Computed values

[PBE] B2 cesium hydride, shear strain of +2.25% between the [110] and [001] directions: ε(0) = 18.2
[PBEsol] Y3BiO4Se2 (space group Amm2), -0.5% equibiaxial strain in (010) (remark: doubtful: the k-points may have missed a band edge, or a crossing of bands): orientationally averaged effective hole mass (harmonic average) = 0.762 m0
[HSE06@PBE] In2GaAlO6 (space group P-6m2), +3% equibiaxial strain in (11-20): calculated Eg (direct) = 3.120 eV
[PBEsol] SnSi3C2Ge2 (space group Pmm2), -1.2% equibiaxial strain in (100): density of states N(E) averaged over approximately EF ± 0.2 eV = 0.229 states/eV per atom, elastic strain energy = 3.080 meV/atom, average of the two in-plane principal stresses (tension taken as positive) = -2.390 GPa
[PBEsol] Cd2Mg3S3Se2 (space group R3m): orientationally averaged effective hole mass (harmonic average) = 0.520 m0
[rev-vdW-DF2] ordered InSe0.75S0.25 (space group P3m1): mean atomic volume = 29.2 Å³/atom
[rigid-ion Morse (force field)] t-zirconia, [110] axis strained by +1%, remaining dimensions unchanged (remark: doubtful: the result may have an error that comes from the set-up or the analysis; without LO-TO splitting): highest phonon wavenumber at q = 0 (without LO–TO splitting) = 712 cm⁻¹; vs expt.: unstrained ZrO2 (tetragonal, P42/nmc): highest zone-centre phonon = 648 cm⁻¹ (powder, Raman spectroscopy)
[PET-OMat-S (machine-learned potential)] LiCa4GaAs4 (space group Cm), +2.4% uniaxial strain parallel to [001]: mean atomic volume = 24.9 Å³/atom